Crystal  Space group  System  Theory  Remark  Result
monoclinic CuO  C2/c  (101) surface  r2SCAN+U+rVV10  -  surface energy γ 1.55 J m-2
NiPt2Sn3(10-10) surface  P6_3/mmc  -  r2SCAN  -  hydrogen adsorption energy calculated with the r²SCAN functional -0.41 eV; sulfur adsorption energy calculated with the r²SCAN functional -0.55 eV; r²SCAN adsorption energy difference ΔE_H* − ΔE_S* 0.13 eV
CsBa2CaGe4  Pmmn  -  r2SCAN  -  compression modulus 24 GPa
KLiSc2Te4  R-3m  -  HSE06  -  computed minimum vertical gap between the valence and conduction bands 2.15 eV; computed band gap in the presence of spin-orbit coupling 1.05 eV
Zr6As5N2H2  R-3m  -  r2SCAN+D4  -  ΔE_f -1.12 eV atom⁻¹
CaYGaO4  Pnma  -  a hybrid's calculation of manganese's light (HSE06 ΔSCF on r2SCAN+U's structure, scaled to measurement)  -  photon energy of Mn(II) emission 2.1 eV
GeNF  P-3m1  -  vdW-DF-cx  -  computed minimum vertical gap between the valence and conduction bands 1.06 eV
CuAu-ordered InGaSb2(210) surface  -  -  r2SCAN+rVV10  -  surface energy γ 0.65 J m-2
Ti2V4C5  C2/m  -  r2SCAN  -  compression modulus 236 GPa
Sc3Ti4WTc4Ru4(311) surface  Fm-3m  -  r2SCAN  -  surface energy γ 2.60 J m-2
CsTh2P3  P-3m1  (0001) surface  r2SCAN  may be polar  surface energy γ 0.85 J m-2
BaNiPtInGe  P4/nmm  -  r2SCAN  -  V/N 21.3 Å³/atom